Compound & Symmetry & System & lab value & Method & Remark & Result \\
\hline
tetragonal La$_2$SbSe & P4/mmm & - & - & PET-OMat-S (machine-learned potential) & - & V/N 31.9 Å3/atom \\
trigonal TaWS$_2$Te$_2$ & P3m1 & - & - & rVV10 & - & lowest Γ-point phonon frequency excluding acoustic modes (imaginary reported as negative) 18.33 1/cm \\
cubic HfRhIrSn & F$\bar{4}$3m & - & - & r2SCAN-L & - & electronic DOS in a window of about ±0.2 eV centered on the Fermi energy 0.782 states/eV per atom; Fermi-surface average of v$_F$ 3.501 10⁵ m/s \\
hexagonal Ba$_2$Mg$_2$As$_2$O & P6$_3$/mmc & - & - & DFT-r2SCAN & - & calculated band-gap energy 1.50 eV \\
orthorhombic V$_5$Ge & Cmmm & - & - & PET-OMat-S (machine-learned potential) & - & K$_0$ 177 GPa \\
rhombohedral MgZnSe$_2$ & R$\bar{3}$m & - & - & DFT (LDA) & - & elastic constant C$_{33}$ 140.2 GPa; elastic constant C$_{44}$ 48.99 GPa; Poisson's ratio (Voigt–Reuss–Hill average) 0.250; polycrystalline longitudinal sound velocity 5.117 km s⁻¹; S-wave velocity of the polycrystalline material 2.955 km s⁻¹; θ$_D$ from elastic constants 365.3 K \\
Pb3HgS2Se2 & R3m & - & - & DFT-HSE06 & without LO-TO splitting & maximum zone-center phonon frequency (no LO-TO splitting) 229 1/cm \\
orthorhombic K$_2$CaTe$_2$ & Ibam & - & - & DFT-r2SCAN & - & V/N 43.2 Å3/atom \\
Cd2GaPN4 & Pmn21 & on the lattice of Cd2InPN4 & - & DFT-HSE06 & - & calculated minimum direct band gap 1.680 eV \\
A15 Mo$_3$Sn & - & -3% biaxial strain parallel to (001) & - & DFT-HSE06 & - & electronic DOS in a window of about ±0.2 eV centered on the Fermi energy 0.443 states/eV per atom; elastic strain energy 49.01 meV atom⁻¹; average in-plane stress (tensile positive) -16.83 GPa \\
cubic CuS & F$\bar{4}$3m & - & - & PBEsol+SOC & - & electronic DOS in a window of about ±0.4 eV centered on the Fermi energy 0.740 states/eV per atom \\
orthorhombic Co$_2$C & Pnnm & -1.5% biaxial strain parallel to (001) & unstrained Co2C (Pnnm): volume = 9.38 Å³/atom (diffraction) & PET-OMat-S (machine-learned potential) & - & V/N 9.0 Å3/atom \\
hexagonal Co$_3$N & P$\bar{6}$m2 & - & - & DFT-PBEsol & - & calculated band-gap energy 0.00 eV \\
Sn5GeAs6 & Cm & - & - & PET-MAD-S 1.6+D3(BJ) (machine-learned potential) & - & V/N 27.3 Å3/atom \\
orthorhombic Cd$_4$MgSe$_4$Te & Imm2 & - & - & DFT-HSE06 & doubtful & hole effective mass (harmonic mean over directions) 0.350 m0 \\
tetragonal K$_3$RbS$_2$ & P$\bar{4}$m2 & at 0.5 gigapascals & - & DFT-PBEsol & - & calculated band-gap energy 2.21 eV \\